DFT results

MnCoGe (P63/mmc) by HSEsol -> net magnetic moment 1.49 μB/atom; vs experimental value: saturation moment per atom = 0.9 μB (Ni2In type)
bct tin (I4/mmm) by r2SCAN -> bulk modulus 51 GPa; vs experimental value: bulk modulus = 56.65 GPa (body-centered tetragonal, high-pressure phase, extrapolated to zero pressure, diamond anvil XRD)
Sc4CuAuZnAl (P3m1), 3/3 SL by HSE06 -> calculated band gap 0.00 eV
Ag2BiSb (Pma2), 2 + 2 superlattice by PBEsol -> volume 23.1 Å³/atom
V3Al (Pm-3n) by r2SCAN -> formation energy -0.16 eV/atom
MgY3Al2 (P4/mmm) by r²SCAN+SOC -> volume 24.7 Å³/atom
RuGe (Pm-3m) by LDA -> formation energy -0.29 eV/atom
Ba4Pt2CuAu (R3m), 2 + 2 superlattice by r2SCAN -> density 6.358 g/cm³, mean distance to the nearest neighbour 3.003 Å, lattice constant a 4.647 Å, lattice constant c 100.6 Å, mean distance from Cu to its 3 nearest neighbours 2.683 Å, mean distance from Au to its 3 nearest neighbours 2.683 Å
ordered InSe0.5S0.5 (P4/nmm), 4/4 SL by r2SCAN (remark: doubtful: the k-mesh, or the interpolation on it, may be too coarse) -> density of states within about 0.4 eV of the Fermi level 0.390 states/eV per atom
ordered Zn0.5Hg0.5AsP (R3m), 1/1 SL by PBEsol -> density 6.895 g/cm³, mean distance to the nearest neighbour 2.550 Å, lattice constant a 3.470 Å, lattice constant c 33.11 Å, mean distance from Hg to its 12 nearest neighbours 3.259 Å, mean distance from Zn to its 12 nearest neighbours 3.086 Å
cubic boron arsenide by r2SCAN -> volume 13.7 Å³/atom; vs experimental value: volume = 13.63 Å³/atom (diffraction)
AlYAg2 (Fm-3m) by r2SCAN -> density of states within about 0.4 eV of the Fermi level 0.371 states/eV per atom
Sc6Ru4FeCo (Pmmm), 1/1 SL by r2SCAN (remark: doubtful) -> formation energy -0.45 eV/atom
CsBiTe2 (R3m) by rMS-RPBEl -> formation energy -0.60 eV/atom
Ti4CrWAl2Ga2 (Pm), 4/4 SL by LDA -> density of states within about 0.4 eV of the Fermi level 0.725 states/eV per atom, spin polarisation near the Fermi level -16.93 %
Y5P (R-3m) by SevenNet-0 (machine-learned potential) (remark: doubtful: it relaxed to a cell whose proportions differ from the given one's by over 8%) -> volume 30.2 Å³/atom
TaSe2 (tantalum diselenide) (R-3m) by r²SCAN+D3(BJ) -> formation energy -0.91 eV/atom
ordered Zr0.5Ti0.5GeO4 (I-4m2), 1/1 SL by HSE06 -> formation energy -2.50 eV/atom
Zr3Pt2Ni (P21/m) by r²SCAN+rVV10 -> calculated band gap 0.00 eV
NbCu2Al (P4/mmm) by PBEsol+DMFT -> largest lasting moment of a d shell in the paramagnet 0.222 μB, largest instantaneous moment of a d shell 1.766 μB, mass enhancement of the quasiparticles 1.124
MnPtSe2S2 (Cm), 1/1 SL by PBEsol+SOC -> largest spin moment on one atom 2.974 μB, largest orbital moment on one atom, in size 0.016 μB
Sc2VPO8 (P2/c), 2/2 SL by r2SCAN -> mean electron effective mass 2.25 m_e
ordered LaPd2SbAs0.5P0.5 (P-4m2), 1/1 SL by LDA (remark: doubtful: it includes the strain energy of another functional's geometry) -> formation energy -0.97 eV/atom
AlCo2 (Fd-3m) by PBEsol -> lattice constant a 6.546 Å, density 6.859 g/cm³, mean distance to the nearest neighbour 2.448 Å, mean distance from Al to its 16 nearest neighbours 2.744 Å